Gd2SnGe6 in C2/m, #12 by PBE+U -> formation energy per atom -0.28 eV/atom
ScIn3Al2N6 in Cm, #8 by PET-OMAD-S (machine-learned potential) -> B_0 151 GPa
Na6Li2Ni5O10 in Cm by DFT (r2SCAN) -> highest spin magnetic moment among all atomic sites 0.540 μB
ScSbSeTe2, free-standing 2D crystal by HSEsol (remark: doubtful) -> ionisation energy 6.29 eV
In2PAs in R3m, #160, -1.5% equibiaxial strain in (0001) by DFT-PBEsol -> lattice parameter a 4.168 angstrom, cell parameter along the c axis 83.70 angstrom, D_calc 5.309 g/cm³, avg. NN distance r_NN 2.560 angstrom, shortest P–neighbor distance in the first coordination shell 2.543 angstrom, longest center-to-vertex distance in the P coordination polyhedron 2.550 angstrom
Mg2SSe in P3m1, #156, under 10 GPa by PET-OMat-S (machine-learned potential) -> volume 19.0 A^3/atom
Rb5AgTe3 in P-62m, #189, under 1 GPa by DFT (LDA) -> calculated E_gap 0.93 eV
Sr2TiNbO6 in P4/mmm, #123 by DFT-PBEsol -> volume 12.4 A^3/atom
MgCdSn2O6 in R3, #146 by PBE+D3(BJ) -> hole conductivity effective mass (directional harmonic mean) 2.227 m₀
GeSi3O8 in C2, #5, uniaxially strained by -3% along [001] by DFT-PBEsol -> calculated minimum direct band gap 4.743 eV
CdZnSn2O6 in R3, #146, R3-ordered, unlike-pair fraction 46% by MACE-MPA-0+D3(BJ) (machine-learned potential) -> volume 12.4 A^3/atom
GaAlNAs in P3m1, #156, -0.8% equibiaxial strain in (0001) by PET-MAD-S 1.6 (machine-learned potential) -> strain energy 1.222 meV/atom, mean in-plane normal stress in the tension-positive convention -1.532 GPa
barium indium niobate (Ba2InNbO6) in Amm2, #38 by AM05 -> hole conductivity effective mass (directional harmonic mean) 0.695 m₀
RuWO5 in I4mm, #107, under 3 GPa by DFT-PBEsol -> volume 16.3 A^3/atom
platinum monogermanide (PtGe) in F-43m, #216 by DFT (r2SCAN) -> average DOS within approximately ±0.2 eV of the Fermi level 0.409 states/eV per atom, average electron speed at the Fermi level 9.863 10⁵ m/s
Sb2Te3, sheet by DFT-PBEsol -> CBM depth below vacuum 4.14 eV
H2CoO2 in P-3m1, #164 by rev-vdW-DF2 -> DOS spin polarization near E_F -99.88 %, highest spin magnetic moment among all atomic sites 2.612 μB
Y2Sc3InAs6 in Cm, #8 by DFT (r2SCAN) (remark: doubtful: it includes the strain energy of another functional's geometry) -> formation energy per atom -1.37 eV/atom
In8GeSiO16 in P-1, #2 by DFT-PBEsol (remark: doubtful) -> hole conductivity effective mass (directional harmonic mean) 5.230 m₀
PbMnPAs in P3m1, #156 by MACE-MPA-0 (machine-learned potential) -> lowest zone-centre optic mode frequency (negative when imaginary) 37.76 1/cm
ZrSiO4 in P21/c by DFT (r2SCAN) -> calculated minimum direct band gap 3.259 eV
YCuOS in Pmm2, #25, +2.4% equibiaxial strain in (001) by MACE-MPA-0 (machine-learned potential) -> volume 17.6 A^3/atom
Ti2Nb2VN5 in I4mm, #107, -2% equibiaxial strain in (100) by DFT-PBEsol -> average DOS within approximately ±0.2 eV of the Fermi level 0.506 states/eV per atom, mean in-plane normal stress in the tension-positive convention -11.14 GPa
HfZrNi6 in P-6m2, +1% uniaxial strain along [11-20] by DFT-PBE (remark: doubtful) -> mean lateral strain ε_lat -0.294 %
α-PbO2-type stannic oxide by DFT (r2SCAN) -> average electronic part of the relative permittivity 4.211, directionally averaged long-wavelength refractive index 2.052; vs experiment: SnO2 (P42/mnm): electronic permittivity = 4.05 (average over crystal directions), refractive index = 1.997 (at 589 nm)
BiMnVO6 in P42nm by PBE+U -> volume 12.2 A^3/atom
Ba2ZnTeO6 in Fm-3m, +1% biaxial strain in the (001) plane by DFT-PBEsol -> strain energy 1.048 meV/atom, mean in-plane normal stress in the tension-positive convention 1.338 GPa
MnSb2FeO6 in R3, #146 by SevenNet-l3i5 (machine-learned potential) -> lowest zone-centre optic mode frequency (negative when imaginary) -225.1 1/cm
HfMoN2 in P-6m2, #187, [11-20], [0001] shear strain component = +0.75% by DFT (r2SCAN) -> average DOS within approximately ±0.2 eV of the Fermi level 0.242 states/eV per atom, average electron speed at the Fermi level 2.394 10⁵ m/s
CaMgFeH6 in F-43m, #216, +1.5% equibiaxial strain in (110) by DFT (r2SCAN) (remark: without LO-TO splitting) -> highest Γ-point phonon frequency 1827 1/cm
WReTe4 in Cm by rev-vdW-DF2 (remark: doubtful) -> formation energy per atom 0.06 eV/atom
EuHfO2S in P4/mmm, #123 by MACE-MPA-0 (machine-learned potential) -> lowest zone-centre optic mode frequency (negative when imaginary) -152.3 1/cm